| Crystal | Space group | System | Functional | Remark | Result | measured |
|---|---|---|---|---|---|---|
| (001) YZr2N3 surface | I4/mmm | 7.0 Å slab | HSE06 | - | density of states within about 0.2 eV of the Fermi level 0.201 states/eV per atom | - |
| ScHfCuGa | F-43m | (110) surface, 9.2 Å film | rMS-RPBEl | doubtful: it includes the strain energy of another functional's geometry | surface energy 1.4 J/m2 | - |
| (101) YTi2Rh3 surface | P4/mmm | 8.8 Å slab | r2SCAN | - | surface energy 2.1 J/m2 | - |
| YHfNi | P4/nmm | neutral Y interstitial, pure-element reservoirs, 24-atom supercell | PBEsol | - | formation energy 2.2 eV | - |
| (110) MnP-type palladium monosilicide surface | - | 4.4 Å slab | PET-OMat-S (machine-learned potential) | - | surface energy 1.2 J/m2 | - |
| (11-20) VHfNbC3 surface | P3m1 | 7.8 Å slab | HSE12s | - | calculated band gap 0.0 eV | - |
| zincblende cadmium sulphide | F-43m | - | BEEF-vdW | - | calculated widest gap near the Fermi level 1.095 eV; calculated gap between filled and empty levels 1.095 eV | band gap = 2.42 eV (sphalerite, 298 K) |
| (010) PtAu4Ag surface | Cmc2_1 | 14.8 Å slab | r2SCAN | doubtful: the cells may differ in a second way, such as a distortion that only some of them made, so their differences needn't come from the stated change | distance between the film's outermost nuclei 13.54 Å | - |
| Hf6InGaN | F-43m | - | PET-OMat-S (machine-learned potential) | - | volume 19 Å³/atom | - |
| δ-Al3Ni2 | P-3m1 | Hg substituting for Al (11-fold site), 1 in 18 | r²SCAN+SOC | - | substitution energy 1.6 eV | - |
| TaCr3S8 | R-3m | neutral Cr interstitial, pure-element reservoirs, 24-atom supercell | AM05 | doubtful: it includes the strain energy of another functional's geometry | formation energy -1.1 eV | - |
| Ti5In | P-62m | neutral Ti vacancy (next to 2 In and 10 Ti), cell size N_atoms = 36 | LDA | - | density of states within about 0.4 eV of the Fermi level 1.229 states/eV per atom | - |
| Li17CoO18 | C2 | middle dopant pair | PBEsol | doubtful: two programs disagree under PBEsol | interaction energy of the pair (negative for attraction) -1.921 eV | - |
| NbIr | P4/mmm | substitutional Ta on the Nb site, 1/16 substitution | HSE06 | - | density of states within about 0.4 eV of the Fermi level 0.649 states/eV per atom | - |
| TiGeO4 | C2/m | (100) surface, 4.7 Å film | HSE06 | - | surface energy 1.3 J/m2 | - |
| (001) HfTe2Cl2 surface | C2/m | 12.9 Å slab | MS-PBEl | doubtful: it includes the strain energy of another functional's geometry | surface energy -0.1 J/m2 | - |
| In5P3AsSb | Cm | neutral O interstitial, pure-element reservoirs, 30-atom supercell | PBEsol | - | formation energy -1.5 eV | - |
| TiCo6Al | P4/mmm | - | optPBE-vdW | - | density of states within about 0.4 eV of the Fermi level 1.348 states/eV per atom; spin polarisation near the Fermi level -52.26 %; largest spin moment on one atom 1.323 μB | - |
| (100) BaMg2Ge2 surface | I4/mmm | 6.9 Å slab | HSE03+SOC | doubtful: it includes the strain energy of another functional's geometry | surface energy 0.9 J/m2 | - |
| Cu2CdSnS3Se | Cm | neutral Cu vacancy, pure-element reservoirs, 32-atom supercell | r2SCAN | - | formation energy 0.8 eV | - |
| tin monoxide | P2_12_12_1 | - | r2SCAN | - | volume 20 Å³/atom | SnO (P4/nmm): volume = 18.13 Å³/atom (296 K, diffraction) |
| ScGeNbO6 | P4_2nm | neutral Ge antisite on the Nb site, cell size N_atoms = 36 | r2SCAN | - | mean outward shift of the defect site's first shell of neighbours -0.060 Å; largest shift of a host atom 0.092 Å | - |
| Y3CuAg2 | P4/mmm | - | r2SCAN | doubtful | density of states within about 0.4 eV of the Fermi level 0.677 states/eV per atom | - |
| HfNi7As2 | I4/mmm | neutral Ni vacancy (4-fold site), pure-element reservoirs, 50-atom supercell | PBEsol | - | formation energy 0.1 eV | - |